formula, symmetry, case, theory, remark, result, expt.
tetragonal BaFe2PAs, I4mm, "Cs incorporated on the Ba sublattice, 1 in every 5 substituted", PBEsol, -, density of states N(E) averaged over approximately EF ± 0.4 eV 0.774 states/eV per atom, -
Zr2VN3, P-3m1, -, PBEsol, doubtful, atomic volume 10.7 A^3/atom, -
(010)-oriented orthorhombic ordered In0.5Ga0.5N surface, Pmc21, film 17.5 angstroms in thickness, PET-MAD-S 1.6 (machine-learned potential), -, γ_surf 1.60 J/m2, -
(100)-oriented tetragonal ScTaO4 surface, I-4m2, film 3.9 angstroms in thickness, HSE06, -, valence band maximum below the vacuum level 8.40 eV, -
Fe2CoNi2, I4/mmm, "(110) surface, 5.2 Å film", PBEsol, -, electron work function 4.86 eV, -
tetragonal ordered K0.5Na0.5MgF3, P4/mmm, "Cs incorporated on the K sublattice, 1 in every 4 substituted", PBEsol, -, calculated largest Eg near the Fermi energy 6.510 eV; calculated HOMO-LUMO gap 6.510 eV, -
β-Si3N4, P63/m, "C substituting for N (site 1 of 2), 1 in 16", PBE, -, cell length a 7.700 Å; lattice parameter c 2.943 Å; average distance from the dopant site to its 3 nearest neighbors 1.811 Å; change in average atomic volume 1.323 %, -
(001)-oriented gamma-TiCu surface, -, film 17.5 angstroms in thickness, PBEsol, -, electron work function 4.25 eV, -
monoclinic MoSSe, Pm, "two-dimensional crystal, 2-layer-thick film", PBE+D3(BJ), -, calculated Eg 0.94 eV, "MoSSe (P3m1): band gap 1.96 eV (film, 1 layer, 13 K, scanning tunnelling spectroscopy)"
monoclinic GeSiN2O, P21, -, HSEsol, -, calculated Eg 5.39 eV, -
monoclinic ordered Hf0.75Zr0.25SSe, Pm, "two-dimensional crystal, number of layers: 1", PBE, -, valence band maximum below the vacuum level 5.83 eV, -
tetragonal ordered GaSb0.5P0.5, P-4m2, -, PBEsol, -, cell length a 4.074 Å; lattice parameter c 5.794 Å, -
rhombohedral MoSn2S6, R-3, "two-dimensional crystal, 2-layer-thick film", LDA, "doubtful: the cells may differ in a second way, such as a distortion that only some of them made, so their differences needn't come from the stated change", energy of cleavage 0.25 J/m2, -
(11-20)-oriented trigonal ScInAlN3 surface, P3m1, film 9.4 angstroms in thickness, revPBE, doubtful: it includes the strain energy of another functional's geometry, γ_surf 1.83 J/m2, -
Cu, Fm-3m, -, PET-OMat-S (machine-learned potential), -, VRH shear modulus G 48.93 GPa; isotropic Young's modulus in the Voigt–Reuss–Hill (VRH) scheme 132.0 GPa; elastic constant C11 177.9 GPa; elastic constant C12 128.9 GPa; elastic constant C44 77.53 GPa; Poisson's ratio from the Hill-averaged bulk and shear moduli 0.349, "shear modulus 46 GPa (fcc), Young's modulus 125 GPa (annealed), C11 169 GPa (cubic, 298 K), C12 121.4 GPa (cubic, single crystal, 298 K), C44 75.39 GPa (single crystal, 300 K), Poisson's ratio 0.343 (annealed)"
rhombohedral ordered CdS0.2Se0.4Te0.4, R3m, -, PBE, -, K0 41 GPa, -
VGe2Sb, R3m, "(11-20) surface, 3.6 Å film", LDA, -, valence band maximum below the vacuum level 4.87 eV, -
monoclinic BiSb5Te9, Cm, "two-dimensional crystal, 2-layer-thick film", r2SCAN+D3(BJ), -, energy of cleavage 0.32 J/m2, -
(11-20)-oriented trigonal ordered Ge0.25Si0.75 surface, P3m1, 5.8 Å thick hydrogen-passivated film, HSE06@PBE, -, valence band maximum below the vacuum level 5.55 eV, -
(100)-oriented orthorhombic Ca3GaAl2Sb surface, Imm2, film 8.6 angstroms in thickness, LDA, -, calculated Eg 0.00 eV, -
tetragonal RuCuAl4, I422, "neutral Al monovacancy, relative to the pure elements, supercell of 24 atoms", vdW-DF-cx, doubtful: it includes the strain energy of another functional's geometry, formation energy 1.89 eV, -
(100)-oriented tetragonal TiCd surface, P4/nmm, film 8.6 angstroms in thickness, PET-OMat-S (machine-learned potential), -, γ_surf 1.08 J/m2, -
InGaMgO4, R3m, "(11-20) surface, 6.6 Å film", LDA, -, valence band maximum below the vacuum level 6.39 eV, -
SnSiO4, Cmmm, -, MACE-MPA-0 (machine-learned potential), -, VRH shear modulus G 129.7 GPa; isotropic Young's modulus in the Voigt–Reuss–Hill (VRH) scheme 326.8 GPa, -
Hf3S4Se2, P-3m1, "neutral Cu interstitial, 36-atom cell", PBE+D3(BJ), -, largest host-atom relaxation distance 0.157 Å, -
hexagonal ZrN, P63/mmc, "P incorporated on the N sublattice, doped with 12.5% phosphorus", PBE, -, density of states N(E) averaged over approximately EF ± 0.4 eV 0.288 states/eV per atom, -
(11-20)-oriented rhombohedral ordered In0.5Al0.5P0.5As0.5 surface, R3m, film 4.1 angstroms in thickness, HSE06, -, valence band maximum below the vacuum level 6.02 eV, -
triclinic ordered ZrBr3.5Cl0.5, P1, -, PET-MAD-S 1.6+D3(BJ) (machine-learned potential), -, VRH shear modulus G 6.78 GPa; isotropic Young's modulus in the Voigt–Reuss–Hill (VRH) scheme 17.20 GPa; maximum zone-centre vibrational frequency of the computational cell 290.5 cm^-1; enthalpy of mixing ΔH_mix from the P2/c end members ZrCl4 and ZrBr4 -0.750 meV/atom; Poisson's ratio from the Hill-averaged bulk and shear moduli 0.268, -
TiMoTe4, C2/m, "sheet, 2 layers", rev-vdW-DF2, -, average nearest-neighbour interatomic distance 2.751 Å; thickness d from the bottommost to the topmost atom 10.56 Å; average interlayer spacing 6.935 Å, -
2H-TaS2, -, "two-dimensional crystal, 3-layer-thick film", LDA (VWN), -, density of states N(E) averaged over approximately EF ± 0.2 eV 0.745 states/eV per atom, -
(010)-oriented orthorhombic RbAlO2 surface, Pna21, film 11.9 angstroms in thickness, r²SCAN, -, calculated minimum direct band gap 3.400 eV, -
TaMoS2Te2, P-6m2, "Sb substituting for Mo, 1 in 4", rev-vdW-DF2, -, cell length a 3.494 Å; lattice parameter c 13.02 Å; average distance from the dopant site to its 6 nearest neighbors 2.662 Å; change in average atomic volume 5.842 %, -